r²SCAN predicts that SnTiO$_{4}$ in Pmn2$_{1}$ has an average volume per atom of 11.2 A^3/atom.

r2SCAN+U predicts that CdNi$_{8}$Co$_{3}$P$_{8}$O$_{32}$ in P1 has an average volume per atom of 11.1 A^3/atom.

r²SCAN predicts that RbInMo2O8 in P-3m1 has an average volume per atom of 18.8 A^3/atom. Experimentally, it has a volume of 18.62 Å³/atom (diffraction).

r2SCAN+rVV10 predicts that delafossite platinum cobaltate has an average volume per atom of 10.1 A^3/atom.

r²SCAN predicts that Si$_{64}$O in R-3m has an average volume per atom of 20.1 A^3/atom.

r²SCAN predicts that Y3Pd(PO4)4 in P1 has an average volume per atom of 11.5 A^3/atom.

GGA-PBEsol gives IrLa$_{3}$Ge$_{2}$ in Pnma an average volume per atom of 25.6 A^3/atom.

r²SCAN gives Bi3Ga5O12 in Ia-3d an average volume per atom of 12.3 A^3/atom.

r²SCAN predicts that cubic cobalt(II) oxide in Fm-3m has an average volume per atom of 9.5 A^3/atom. In experiments on it, the volume is 9.68 Å³/atom (diffraction).

r²SCAN predicts that FeNiSi in Pnma (no spin) has an average volume per atom of 10.5 A^3/atom.

r2SCAN+rVV10 gives Au$_{3}$BaLi$_{2}$ in P6/mmm an average volume per atom of 20.4 A^3/atom.

HSE06 gives AlCd$_{2}$CuS$_{4}$ in Cm an average volume per atom of 23.0 A^3/atom.

r2SCAN+rVV10 predicts that ordered InSe$_{0.5}$S$_{2.5}$ in P1 has an average volume per atom of 27.0 A^3/atom.

r2SCAN+rVV10 predicts that SnLiSbSe$_{3}$ in P2$_{1}$/c has an average volume per atom of 25.2 A^3/atom.

r2SCAN+rVV10 predicts that AlCuP$_{2}$Se$_{6}$ in P312 has an average volume per atom of 22.4 A^3/atom.

r²SCAN gives VNi$_{2}$Te$_{3}$ in P6$_{3}$/mmc an average volume per atom of 20.3 A^3/atom.

r2SCAN+rVV10 predicts that CuCs$_{3}$S$_{2}$ in R-3c has an average volume per atom of 37.9 A^3/atom.

optB88-vdW predicts that TiMnSe$_{4}$ in P2/m has an average volume per atom of 21.6 A^3/atom.

r²SCAN gives BiTh in Pm-3m an average volume per atom of 30.9 A^3/atom.

r²SCAN gives Pd$_{8}$Ta in I4/mmm an average volume per atom of 15.1 A^3/atom.

r²SCAN predicts that NaYMg30O32 in P4/mmm has an average volume per atom of 9.6 A^3/atom.

r2SCAN+U predicts that columbite manganese niobate has an average volume per atom of 11.8 A^3/atom. Experiment gives it a volume of 11.73 Å³/atom (diffraction).

r2SCAN+rVV10 predicts that Sc$_{2}$N in P-3m1 (NM calculation) has an average volume per atom of 16.1 A^3/atom.

HSE06 gives Li$_{3}$Bi$_{5}$P$_{6}$O$_{24}$ in R3 an average volume per atom of 13.6 A^3/atom.

HSE06+D3 predicts that ordered Hg$_{0.2}$Zn$_{0.8}$Se in R3m has an average volume per atom of 23.3 A^3/atom.

r2SCAN+rVV10 gives TiSb$_{3}$C$_{8}$N$_{8}$H$_{20}$F$_{24}$ in P1 an average volume per atom of 10.6 A^3/atom.

r²SCAN predicts that Ga$_{3}$Zn$_{4}$Co$_{8}$Ge in C2/m has an average volume per atom of 11.7 A^3/atom.

r²SCAN gives InRhSm in P-62m an average volume per atom of 21.8 A^3/atom. In the lab, it shows a volume of 21.57 Å³/atom (diffraction).

r2SCAN+rVV10 predicts that ZrTl$_{2}$Te$_{3}$ in C2/m has an average volume per atom of 32.8 A^3/atom.

r2SCAN+rVV10 gives BaGe$_{3}$ in I4/mmm an average volume per atom of 24.2 A^3/atom.

r2SCAN+rVV10 gives antiperovskite Mg3AsN in Pm-3m an average volume per atom of 14.8 A^3/atom.

r²SCAN predicts that Nb$_{3}$Te$_{2}$ in I4/mmm has an average volume per atom of 23.3 A^3/atom.